Simulation summary

## monoclinic intermetallic Ba3Ga2 in C2/c, #15
PET-OMat-S (machine-learned potential) results
wavenumber of the lowest-lying optical phonon at the Brillouin zone centre (negative if imaginary): 35.92 cm⁻¹

## trigonal Zr3IrRhAuZn3 in P3, #143, Li substitutional on Zn (Li_Zn), site fraction 1/9
hybrid DFT (HSE06) results
substitution energy E_sub: 0.60 eV

## cubic intermetallic TiV3 in Fm-3m, #225, Hf substitutional on Ti (Hf_Ti), site fraction 1/8
PBEsol+DMFT results
maximum PM-phase persistent d-shell moment: 0.640 μB
largest instantaneous d-electron local moment: 2.036 μB

## tetragonal intermetallic TaNb2Al in P4/mmm, #123, (1 1 0) face, 7.2 Å thick
rev-vdW-DF2 results
D(E) averaged from about 0.2 eV below to about 0.2 eV above EF: 1.194 states/eV per atom

## Zn4STe3 in P3m1, Au substituting for Zn (site 4 of 4), 1 in 16
OFR2 results
remark: doubtful: it includes the strain energy of another functional's geometry
substitution energy E_sub: 1.40 eV

## monoclinic tantalum vanadium oxide (Ta3V3O13) in Cm, #8, S substitutional on O (S_O) (site 12 of 13), site fraction 1/26
DFT (r2SCAN) results
total spin moment per cell: 8 μB
maximum site-projected spin moment: 1.412 μB

## monoclinic indium gallium aluminum nitride (In4GaAl3N8) in Cm, #8
DFT (r2SCAN) results
unit cell dimension a: 22.36 Å
b lattice parameter: 3.316 Å
c-axis lattice parameter: 5.797 Å

## monoclinic K3ScH2F4 in C2/m, #12
hybrid DFT (HSE06) results
remark: doubtful
me*: 3.11 m0

## monoclinic intermetallic Mg2Ga2Al3 in C2/m, #12, (0 0 1) face, 13.3 Å thick
DFT-LDA results
D(E) averaged from about 0.2 eV below to about 0.2 eV above EF: 0.452 states/eV per atom

## monoclinic intermetallic Y2Ni2Cu3 in C2/m, #12, (1 0 0) face, 4.4 Å thick
DFT-LDA results
D(E) averaged from about 0.2 eV below to about 0.2 eV above EF: 0.463 states/eV per atom

## hexagonal titanium phosphide (Ti5P3) in P63/mcm, #193, neutral missing P atom (v_P), supercell of 32 atoms
DFT (PBEsol) results
D(E) averaged from about 0.4 eV below to about 0.4 eV above EF: 0.869 states/eV per atom

## tetragonal ordered MgS0.5Te0.5 in I-42d, #122, (1 1 0) face, 6.4 Å thick
HISS results
calculated band-gap energy: 3.65 eV

## triclinic RbSbS2 in P-1, #2, (0 0 1) face, 11.5 Å thick
r2SCAN+SOC results
remark: doubtful: it includes the strain energy of another functional's geometry
surface energy σ: 0.15 J/m^2

## Sc6Cu5Zn in Cmmm
SG4 results
remark: doubtful: it includes the strain energy of another functional's geometry
heat of formation: -0.26 eV per atom

## monoclinic intermetallic Au3Ag2In in P2/m, #10, (0 0 1) face, 12.8 Å thick
DFT (PBEsol) results
surface energy σ: 0.88 J/m^2

## tetragonal niobium iridium gallium antimonide (Nb2Ir2GaSb) in I-42d, #122
r2SCAN+rVV10 results
heat of formation: -0.66 eV per atom

## Mg2Cd2Zn2Se5S in C2
DFT (r2SCAN) results
harmonic average of the effective mass of holes over crystal directions: 0.416 m0

## Au5Ag4Zn4 in P-1, neutral Au-on-Ag antisite, 26-atom cell
DFT-LDA results
remark: doubtful
D(E) averaged from about 0.4 eV below to about 0.4 eV above EF: 0.303 states/eV per atom

## monoclinic ordered Sn0.3Ge0.6Si0.1 in Cm, #8, Sb substitutional on Ge (Sb_Ge) (site 2 of 6), site fraction 1/18
hybrid DFT (HSE06) results
substitution energy E_sub: 0.81 eV

## RbZn2BO3Br2 in R32, Cl substituting for Br, 1 in 8
r2SCAN+D4 results
substitution energy E_sub: -0.33 eV

## trigonal hafnium titanium vanadium selenide (Hf2TiV2Se10) in P-3m1, #164, neutral Ti on the Hf site (Ti_Hf), supercell of 45 atoms
r2SCAN+D3(BJ) results
D(E) averaged from about 0.4 eV below to about 0.4 eV above EF: 0.400 states/eV per atom
spin polarisation near the Fermi level: 58.27 %
total spin moment per cell: 6.648 μB
maximum site-projected spin moment: 1.517 μB

## h-YInO3, Hf substitutional on Y (Hf_Y) (site 2 of 2), site fraction 1/6
rVV10 results
calculated largest Eg near the Fermi energy: 1.954 eV
calculated highest occupied to lowest unoccupied eigenvalue gap: 0.000 eV
observed: undoped YInO3 (P63cm): band gap = 3.8 eV (powder, diffuse reflectance edge)

## hafnium niobium germanide (HfNb2Ge), (001)-cut slab, ≈8-Å-thick layer with the outermost Nb substituted by V, indices in the ordered crystal's lattice basis
DFT (r2SCAN) results
WF: 4.16 eV

## Li2NiO2, (0001) film, about 10 Å thick
hybrid DFT (HSE06) results
maximum site-projected spin moment: 1.679 μB

## hexagonal hafnium silicide (Hf2Si) in P-62m, #189, (10-10) face, 18.8 Å thick
WC results
WF: 3.89 eV

## Ta3W4Cr in P4/mmm, (110) surface, 4.5 Å film
hybrid DFT (HSE06) results
WF: 4.70 eV

## hexagonal lithium niobium vanadium selenide (Li2NbVSe4) in P-6m2, #187, Na substitutional on Li (Na_Li), site fraction 1/8
optB88-vdW results
substitution energy E_sub: 0.42 eV

## HfZrW2C4 in C2/m, (010) surface, 7.9 Å film
DFT (PBEsol) results
WF: 3.80 eV

## orthorhombic tantalum oxide (Ta2O5) in Cmmm, #65, neutral P interstitial (P_i), supercell of 28 atoms
hybrid DFT (HSE06) results
calculated largest Eg near the Fermi energy: 2.103 eV
calculated highest occupied to lowest unoccupied eigenvalue gap: 0.000 eV
observed: undoped Ta2O5 (phase not stated): band gap = 4.2 eV (300 K)

## monoclinic cobalt telluride (CoTe2) in C2/m, #12, (1 1 0) face, 10.0 Å thick
HSE12s results
WF: 4.96 eV

## rhombohedral MgCN2 in R-3m, #166, Ga substitutional on Mg (Ga_Mg), Ga doping level: 6.25%
DFT (r2SCAN) results
unit cell dimension a: 3.267 Å
c-axis lattice parameter: 14.14 Å
average nearest-neighbor distance at the 6-coordinate dopant site: 2.225 Å
ΔV/V (per-atom volumes): 0.279 %

## rhombohedral ordered Cd0.25Zn0.75Te in R3m, #160, (11-20) face, 8.7 Å thick
DFT (r2SCAN) results
calculated minimum direct energy gap: 2.156 eV